Computed values

compound & symmetry & case & method & remark & ΔE_f [eV atom⁻¹] & observed \\
\hline
Ti5Pd & P4/mmm, No. 123 & - & DFT-PBEsol & - & -0.19 & - \\
Li3TaO4 & I-43m, No. 217 & - & SCAN & doubtful: it includes the strain energy of another functional's geometry & -2.76 & - \\
Ti8Mo4Ni3Rh & Pm-3m, No. 221 & - & MS-PBEl & doubtful: it includes the strain energy of another functional's geometry & -0.36 & - \\
PdNi2Al3 & P4/mmm & - & MACE-MPA-0 (machine-learned potential) & - & -0.73 & - \\
BaIrO3 & P6_3mc, No. 186 & - & DFT-PBEsol & - & -1.70 & - \\
Nb2MoSe2Te4 & P3m1, No. 156 & - & rVV10 & - & -0.37 & - \\
TaW2Mo & Fm-3m, No. 225 & - & hybrid DFT (HSE06) & doubtful: it includes the strain energy of another functional's geometry & -0.07 & - \\
ZrTe5 & Cmcm, No. 63 & - & BEEF-vdW & doubtful: it includes the strain energy of another functional's geometry & -0.47 & - \\
ordered Ag2Al0.25Ga0.75 & Cm, No. 8 & - & DFT-PBEsol & - & -0.05 & - \\
ordered SnS0.5Se1.5 & Pmn2_1, No. 31 & - & PBEsol+D3 & doubtful: it includes the strain energy of another functional's geometry & -0.39 & - \\
MoGe2 & P6_222, No. 180 & - & DFT (r2SCAN) & - & -0.05 & - \\
HgTeSe2 & C2/m & sheet, 1 layer & r2SCAN+D3(BJ) & - & 0.08 & - \\
PbCd2Sn2Te5 & Cm, No. 8 & - & DFT-PBEsol & - & -0.29 & - \\
YTaGe & P4/nmm, No. 129 & - & hybrid DFT (HSE06) & doubtful: it includes the strain energy of another functional's geometry & -0.71 & - \\
Ti3Pd4In2 & P-3m1, No. 164 & - & DFT-PBEsol & - & -0.55 & - \\
Na3AuCo4O8 & Imm2, No. 44 & - & hybrid DFT (HSE06) & - & -1.33 & - \\
MnTi2S4 & C2/m, No. 12 & - & DFT (r2SCAN) & doubtful & -1.52 & - \\
Li2SnS3 & Cc, No. 9 & - & DFT-PBEsol & - & -0.91 & - \\
Y7Pd2Se2 & Imm2 & - & optB88-vdW & doubtful: it includes the strain energy of another functional's geometry & -1.05 & - \\
CaHgBr2 & R-3m, No. 166 & - & DFT (LDA) & doubtful: it includes the strain energy of another functional's geometry & -1.63 & - \\
TaNb5Ru6 & Immm & - & r2SCAN+SOC & doubtful: it includes the strain energy of another functional's geometry & -0.34 & - \\
Zn3Ta2O8 & C2/c, No. 15 & - & r2SCAN+D3(BJ)-ATM & - & -2.45 & - \\
Pd3Ge & Pnma, No. 62 & - & DFT-PBEsol & - & -0.48 & - \\
γ-TeO2 & P2_12_12_1, No. 19 & - & DFT (LDA) & doubtful: it includes the strain energy of another functional's geometry & -1.34 & TeO2 (P41212): formation enthalpy = -322.7 kJ/mol \\